Simulation summary

Compound; Space group; Case; Theory; Remark; Result; measured
MgPd4Ag4; I4/mmm, #139; -; PET-OMat-S (machine-learned potential); -; lowest zone-centre optic mode frequency (negative when imaginary) 98.70 cm⁻¹; -
Sr6IrO; P-31m, #162; -; LDA+SOC; -; calculated energy gap 0.0 eV; -
PbH4; I-43m; -; B3PW91; -; calculated energy gap 7.1 eV; -
SnBr3; R-3; -; DFT-LDA; -; calculated minimum direct energy gap 2.109 eV; -
HfZrGe2As2; P4mm, #99; -; GGA-PBEsol; -; formation energy from the elements -0.8 eV atom⁻¹; -
PbBiPO6; P312, #149; on the lattice of BaBiPO6; SevenNet-0 (machine-learned potential); -; "C44 15.35 GPa; VRH Poisson's ratio 0.334; polycrystalline longitudinal sound velocity 3.937 km s⁻¹; transverse sound velocity v_t of the polycrystalline aggregate 1.966 km s⁻¹; Debye temperature from elastic wave velocities 265.5 K"; -
Sn3CdS4; P-43m, #215; -; DFT-LDA; -; average volume per atom 30 Å³/atom; -
Zr4TiN5; C2/m, #12; -; r²SCAN; -; D(E) averaged from about 0.2 eV below to about 0.2 eV above E_F 0.372 states/eV per atom; -
SnNS3; R-3, #148; -1.2% uniaxial strain along [11-20]; HSE; -; D(E) averaged from about 0.2 eV below to about 0.2 eV above E_F 0.160 states/eV per atom; -
BaSrCuAsO; P-1, #2; -; SevenNet-0+D3(BJ) (machine-learned potential); -; Debye temperature from elastic wave velocities 235.9 K; -
TaAu5; P4/mmm, #123; -1.5% uniaxial strain along [100]; GGA-PBEsol; -; average volume per atom 17 Å³/atom; -
CoAu7; I4/mmm, #139; on the lattice of CoPd7; GGA-PBEsol; -; "average nearest-neighbor distance 2.673 angstrom; average of the 12 shortest interatomic distances from the Au site 2.719 angstrom"; -
BaIn; P-1; -; HSE; -; calculated energy gap 0.0 eV; -
Ti2Rh2Co2ZnAl; P-4m2, #115; -; PBEsol+SOC; -; D(E) averaged from about 0.2 eV below to about 0.2 eV above E_F 0.624 states/eV per atom; -
Cd5HgO6; C2/m, #12; -; MACE-MPA-0 (machine-learned potential); -; average volume per atom 14 Å³/atom; -
Pb3Se4; Pbam, #55; -; GGA-PBEsol; -; formation energy from the elements -0.3 eV atom⁻¹; -
CsMnFeCl6; P-31m; -; WC; -; magnetic moment per atom 1.0 Bohr magnetons per atom; -
In4Cd3; R-3m, #166; at 4.5 GPa; mTASK; doubtful; D(E) averaged from about 0.2 eV below to about 0.2 eV above E_F 0.348 states/eV per atom; -
YHCl2; P63/mmc, #194; +1% uniaxial strain along [1-100]; HSE06+D3(BJ); -; average volume per atom 19 Å³/atom; -
Ta3Ni2; I4/mmm; -; HSE; -; calculated energy gap 0.0 eV; -
tantalum(V) oxide; C2/m, #12; -; GGA-PBEsol; -; average volume per atom 18 Å³/atom; Ta2O5 (Pmmm): volume 12.73 Å³/atom (diffraction)
Ta3Cr2; I4/mmm, #139; +1.2% biaxial strain in the (001) plane; PBEsol+DMFT; -; "highest long-lived on-site d-electron moment in the paramagnetic (PM) phase 0.335 Bohr magnetons; largest instantaneous d-electron local moment 1.903 Bohr magnetons; quasi-particle mass in units of the bare band mass 1.220"; -
Ta4BC; P4/mbm, #127; -; vdW-DF2; -; calculated energy gap 0.0 eV; -
Y2Pd2Co; Immm, #71; at 15 GPa; GGA-PBEsol; -; D(E) averaged from about 0.2 eV below to about 0.2 eV above E_F 0.841 states/eV per atom; -
IrTi7; P2/m, #10; -; GGA-PBEsol; -; calculated energy gap 0.0 eV; -
C2H6Se2; P212121, #19; -; r2SCAN+D3(BJ); -; calculated energy gap 3.7 eV; -
C10H22Cl4Se2Sn; C2/c, #15; at 2 GPa; HSE06+D3; -; average electron effective mass 3.27 mₑ; -
sodium bismuth sulfide; R3m, #160; -; DD-RSH-CAM; -; calculated minimum direct energy gap 2.361 eV; NaBiS2 (alloy, Fm-3m): band gap 1.4 eV (nanostructure, optical absorption)
ZrPdGa; P63/mmc, #194; -; revTPSS; -; D(E) averaged from about 0.2 eV below to about 0.2 eV above E_F 0.544 states/eV per atom; -
marcasite iron disulphide; -; -1.2% uniaxial strain along [010]; optB88-vdW; -; calculated energy gap 0.9 eV; -
Mn6O; P-31m, #162; -1.5% uniaxial strain along [11-20]; r²SCAN; -; average lateral strain 0.492 %; -
Mn3CoNi4; P4/mmm, #123; -; GGA-PBEsol; doubtful; "magnetocrystalline anisotropy per atom (positive favours an easy axis over an easy plane) -0.002 meV atom⁻¹; magneto-crystalline anisotropy energy (MAE) per volume (positive values favour an easy axis) -0.037 MJ/m³"; -